Within PBE+D3(BJ), ordered In<sub>0.75</sub>Ga<sub>0.25</sub>Se<sub>0.75</sub>S<sub>0.25</sub> (space group P3m1) (biaxially strained by +0.75% in the (0001) plane) is found to have a calculated E<sub>gap</sub> of 0.3 eV.
Within GGA-PBE, ordered Si<sub>0.5</sub>Ge<sub>0.5</sub> (space group P6<sub>3</sub>/mmc) is found to have a bulk modulus B<sub>0</sub> of 72 GPa.
Within PET-MAD-S 1.6 (machine-learned potential), ordered In<sub>0.5</sub>Ga<sub>0.5</sub>N (space group Pmc2<sub>1</sub>) ([010] axis strained uniaxially by -0.75%) is found to have a wavenumber of the lowest-lying optical phonon at the Brillouin zone centre (negative if imaginary) of 93.32 1/cm.
Within GGA-PBE, Mn<sub>2</sub>As (space group P-62m) is found to have a cell volume per atom of 13 Å³/atom. When Mn2As (P4/nmm) is measured, the volume is 14.86 Å³/atom (diffraction).
Within GFN1-xTB (tight binding), MoSSe (space group P3m1) (biaxially strained by +1.5% in the (0001) plane) (remark: doubtful: it relaxed to a cell whose proportions differ from the given one's by over 8%) is found to have a strain energy per atom of 4.425 meV atom⁻¹ and an average in-plane normal stress (+ tensile, − compressive) of 2.414 GPa.
Within GGA-PBEsol, LaMg<sub>4</sub>NaAs<sub>4</sub> (space group P2/m) is found to have an average distance from the As site to its 7 nearest neighbors of 2.857 Å.
Within GGA-PBEsol, LaN<sub>3</sub>O<sub>6</sub> (space group R3m) is found to have a cell volume per atom of 13 Å³/atom.
Within GGA-PBE, Al<sub>4</sub>AuMn (space group I422) is found to have a D(E) averaged from about 0.2 eV below to about 0.2 eV above E<sub>F</sub> of 0.391 states/eV per atom, a spin polarisation of the electronic states near the Fermi level of 8.87 % and a max. atomic spin moment m<sub>s</sub> of 2.216 Bohr magnetons.
rock-salt CaSe (space group Fm-3m) was studied in MS2, where its cell volume per atom equals 26 Å³/atom.
Within GGA-PBEsol, MnFe2Co (space group Cmmm) (+1.5% biaxial strain in the (100) plane) is found to have a net magnetic moment μ of 1.9 Bohr magnetons per atom.
ordered Mg<sub>0.2</sub>Zn<sub>0.8</sub>S (space group R3m) was studied in LDA, where its hole effective mass (harmonic mean over directions) equals 0.432 m_e.
Within GGA-PBEsol, In<sub>2</sub>Au (space group P-3m1) is found to have a wavenumber of the lowest-lying optical phonon at the Brillouin zone centre (negative if imaginary) of 65.86 1/cm.